{"compound": "FeNi2O4", "space_group": "Fd-3m", "method": "PET-OMat-S (machine-learned potential)", "volume [Å³ per atom]": 10.4}
{"compound": "GeSb2Se4", "space_group": "R3m, No. 160", "method": "rev-vdW-DF2", "volume [Å³ per atom]": 26.0}
{"compound": "InGaSb2", "space_group": "P3m1", "method": "PET-OMat-S (machine-learned potential)", "volume [Å³ per atom]": 33.4}
{"compound": "CdSe", "space_group": "Fm-3m", "method": "GGA-PBE", "volume [Å³ per atom]": 23.7, "experiment": "CdSe (P63mc): volume 28.05 Å³/atom (diffraction)"}
{"compound": "CaTiO3", "space_group": "Imma", "method": "GGA-PBE", "volume [Å³ per atom]": 11.5, "experiment": "CaTiO3 (Pnma): volume 11.18 Å³/atom (298 K, diffraction)"}
{"compound": "GaAlN2", "space_group": "P3m1, No. 156", "method": "PET-MAD-S 1.6 (machine-learned potential)", "volume [Å³ per atom]": 10.9}
{"compound": "bismuthinite (Bi2S3)", "space_group": "Pnma", "method": "PBE+D3(BJ)", "volume [Å³ per atom]": 24.3, "experiment": "volume 25.36 Å³/atom (diffraction)"}
{"compound": "RuNbO4", "space_group": "Cmmm, No. 65", "method": "GGA-PBEsol", "volume [Å³ per atom]": 11.0}
{"compound": "Ca2Ti2O5S", "space_group": "Amm2, No. 38", "method": "GGA-PBE", "volume [Å³ per atom]": 14.4}
{"compound": "AlBN2", "space_group": "P-4m2", "method": "GGA-PBE", "volume [Å³ per atom]": 8.2}
{"compound": "PtPd2", "space_group": "I4/mmm, No. 139", "method": "GGA-PBE", "volume [Å³ per atom]": 15.4}
{"compound": "AgCuNiSn", "space_group": "Pmn21, No. 31", "method": "GGA-PBEsol", "volume [Å³ per atom]": 14.8}
{"compound": "zinc blende AlP", "space_group": "F-43m, No. 216", "method": "GGA-PBE", "volume [Å³ per atom]": 20.9}
{"compound": "SnPbPBr", "space_group": "P2/m, No. 10", "method": "GGA-PBEsol", "volume [Å³ per atom]": 27.4}
{"compound": "C", "space_group": "R-3m, No. 166", "method": "r²SCAN+rVV10", "volume [Å³ per atom]": 8.9, "experiment": "C (Fd-3m): volume 5.67 Å³/atom (diffraction)"}
{"compound": "ScAlBr5Cl", "space_group": "P1, No. 1", "method": "GGA-PBE", "volume [Å³ per atom]": 27.3}
{"compound": "Cu2As", "space_group": "P4/nmm", "method": "r²SCAN", "volume [Å³ per atom]": 14.0, "experiment": "volume 14.21 Å³/atom (diffraction)"}
{"compound": "Ba3SrZr2Sn2O12", "space_group": "I4mm, No. 107", "method": "r²SCAN", "volume [Å³ per atom]": 14.3}
{"compound": "Hf3Zr2TiN6", "space_group": "P2/m, No. 10", "method": "GGA-PBEsol", "volume [Å³ per atom]": 11.2}
{"compound": "InAlN2", "space_group": "P3m1, No. 156", "method": "MACE-MPA-0 (machine-learned potential)", "volume [Å³ per atom]": 13.2}
{"compound": "SnGe", "space_group": "F-43m, No. 216", "method": "LDA", "volume [Å³ per atom]": 27.2}
{"compound": "Sc2Te3", "space_group": "R-3m, No. 166", "method": "PBE+D3(BJ)", "volume [Å³ per atom]": 28.4, "experiment": "Sc2Te3 (Fddd): volume 29.41 Å³/atom (298 K, diffraction)"}
{"compound": "Cd3HgSe4", "space_group": "Pc", "method": "GGA-PBEsol", "volume [Å³ per atom]": 28.5}
{"compound": "W2Mo3", "space_group": "C2/m, No. 12", "method": "GGA-PBEsol", "volume [Å³ per atom]": 15.5}